DFT results

- GeSe, 2D sheet: GGA-PBE unit-cell edge length a 3.975 Å, lattice parameter b 4.259 Å, mean nearest-neighbour distance 2.539 Å, out-of-plane distance between the outermost atoms 2.609 Å
- InTe, 2D sheet: r²SCAN computed electronic band gap 1.72 eV
- Li2TiF6 in P42/mnm, -4.5% biaxial strain in the (001) plane: mBJ computed electronic band gap 5.97 eV
- ordered W₀.₅Mo₀.₅O₃ in P4/mmm, 12 GPa: r²SCAN atomic volume 13.0 Å3/atom
- Cu3In in P-3m1, at 2 GPa: LDA mean Fermi speed 8.587 10⁵ m/s
- antiperovskite AlNTi₃, +3% axial strain along [110] at fixed cross-section: LDA softest optical mode frequency at q = 0 (negative if unstable) 167.9 cm-1
- CuFeO₆Sr₂ in Fm3̄m, uniaxial strain ε = -1.2% along [111]: GGA-PBEsol (remark: doubtful) axial stress under uniaxial loading (tensile positive) -2.391 GPa
- Ba₂O₆SnTi in Fm3̄m: LAK computed smallest valence-to-conduction band gap at the same k-point 3.646 eV
- LaNaO₆Zr₂ in P4/mmm: MACE-MPA-0 (machine-learned potential) atomic volume 14.4 Å3/atom
- Si₅Sn in P3m1: GFN1-xTB (tight binding) softest optical mode frequency at q = 0 (negative if unstable) 51.57 cm-1
- Sb in P63/mmc: PET-MAD-S 1.6 (machine-learned potential) (remark: doubtful: it includes the strain energy of another functional's geometry) total energy with respect to the Pm3̄m structure 381.5 meV/atom
- S₇SeTaW₃ in P3m1: LDA N(E) within ~0.4 eV of E_F 0.180 states/eV per atom
- Pt2Pd2GeSi in Pmmm: SevenNet-l3i5 (machine-learned potential) bulk modulus 164 GPa
- CGe₅ in I4̄m2: r²SCAN atomic volume 18.9 Å3/atom
- Se in C2/m: LDA (remark: doubtful: the k-mesh, or the interpolation on it, may be too coarse) N(E) within ~0.2 eV of E_F 0.182 states/eV per atom, mean Fermi speed 5.976 10⁵ m/s
- ThCr2Si2-type BaCo2As2 in I4/mmm: RPBE magnetic moment 0.24 Bohr magnetons per atom
- A15 Nb3Al in Pm-3n: WC atomic volume 17.1 Å3/atom
- NbPtSe₄ in P2/m, 2 GPa: PBE+D3(BJ) atomic volume 20.4 Å3/atom
- CaPb2PSb in P3m1, on the lattice of CaCd2PSb: GGA-PBEsol mean nearest-neighbour distance 2.862 Å, mean first-shell distance at the Pb site 2.912 Å
- CsCuLuO₃ in Imm2: LDA N(E) within ~0.2 eV of E_F 0.223 states/eV per atom
- CdBiS2Cl in Pnma, -3% biaxial strain in the (100) plane, other dimensions held: GGA-PBE electron band mass 0.41 m_0
- ordered InTe₀.₅Se₀.₅ in P3m1: r2SCAN+D3(BJ) atomic volume 32.7 Å3/atom
- GaP: GW (G₀W₀@PBE) computed smallest valence-to-conduction band gap at the same k-point 2.664 eV; vs measured: smallest direct gap 2.78 eV (298 K, at zone centre)
- α-CsI₃Sn, uniaxial strain ε = -1% along [001]: mBJ computed electronic band gap 0.66 eV
- BaS₃Zr in P6₃/mmc: r2SCAN+D3(BJ)-ATM (remark: doubtful: it includes the strain energy of another functional's geometry) enthalpy of formation -2.14 eV/atom
- Ga₂LiSc₂ in P4/mbm: GGA-PBE N(E) within ~0.2 eV of E_F 0.750 states/eV per atom
- Bi in Im3̄m: r²SCAN atomic volume 31.1 Å3/atom; vs measured: Bi (R-3m): volume 35.38 Å³/atom (diffraction)
- O₆RuSr₂Zr in P4/mmm: GGA-PBE spin polarization around the Fermi energy -59.10 %
- SiC in P63/mmc: GGA-PBEsol atomic volume 8.4 Å3/atom; vs measured: SiC (R3m): volume 10.33 Å³/atom (diffraction)
- PdPtSi₂ in P2₁/m, constrained to the PdNiSi₂ lattice: TPSS N(E) within ~0.2 eV of E_F 0.262 states/eV per atom
- ordered MnSe₀.₅Te₀.₅ in P4̄m2, constrained to the Cd₂SeTe lattice: r²SCAN largest local spin magnetic moment μ_spin 4.514 μ_B
- LaSi₄Zr₃ in Pm: PET-MAD-S 1.6 (machine-learned potential) enthalpy of formation -0.83 eV/atom